First-principles data

crystal  space group  case  theory  remark  result  measured
ScAgP2S6  P-31c  sheet, 2 layers  DFT (LDA)  -  ionization energy 6.31 eV  -
CdZnO2  R3m  -  DFT (r2SCAN)  -  average volume per atom 14.0 Å³/atom  -
Mo4Te7Se  -  sheet  DFT (PBE)  doubtful: the cell and its end members may not have kept one structure  mixing enthalpy ΔH_mix with respect to MoSe2 and MoTe2 in the same 2D structure 4.590 meV atom⁻¹  -
Zr2CN  P4/mmm  (110) surface, 9.2 Å film  DFT (PBEsol)  -  work function φ 3.13 eV  -
Hf2TiCN2  P3m1  -  DFT (PBE)  -  DOS near E_F (about ±0.4 eV) 0.309 states/eV per atom  -
HfZrTi2Si8  Amm2  neutral missing Si atom (v_{Si}) (site 6 of 6), 36-atom cell, from the pure elements  PET-MAD-S 1.6 (machine-learned potential)  -  formation energy 1.58 eV  -
Au3In  Pmmn  (100) surface, 7.1 Å film  PBE+D3(BJ)  -  work function φ 4.64 eV  -
HfSiO4  Cmmm  neutral missing Si atom (v_{Si}), 24-atom cell, from the pure elements  DFT (PBE)  -  formation energy 11.64 eV  -
RbBr  -  (001) film, about 10 Å thick  DFT (PBEsol)  -  ionization energy 5.85 eV  -
SnPb5S4Se2  P2/m  neutral S-on-Pb antisite (S_{Pb}) (site 3 of 3), 24-atom cell, from the pure elements  DFT (PBEsol)  -  formation energy 2.81 eV  -
InSb-I  -  (110) surface, 11.7 Å film  DFT (PBE)  -  electron affinity (EA) 4.03 eV  electron affinity = 4.59 eV (single crystal, (110) face, photoelectric threshold minus gap)
Sr2CN2Cl2  C2/m  -  DFT (PBEsol)  -  average volume per atom 20.7 Å³/atom  volume = 20.98 Å³/atom (diffraction)
Sr2HfTiO6  P4/mmm  -  MACE-MPA-0 (machine-learned potential)  -  average volume per atom 13.2 Å³/atom  -
Ti7CN6  R-3m  O-for-N substitution (O_{N}) (site 2 of 3), 5.56% O  DFT (LDA)  -  DOS near E_F (about ±0.4 eV) 0.379 states/eV per atom  -
VSn2S6  C2/m  sheet, 2 layers  DFT (LDA)  -  net magnetic moment μ 0.10 μ_B/atom  -
hcp Y  P6_3/mmc  -  DFT (PBEsol)  -  average volume per atom 31.3 Å³/atom  volume = 33.18 Å³/atom (diffraction)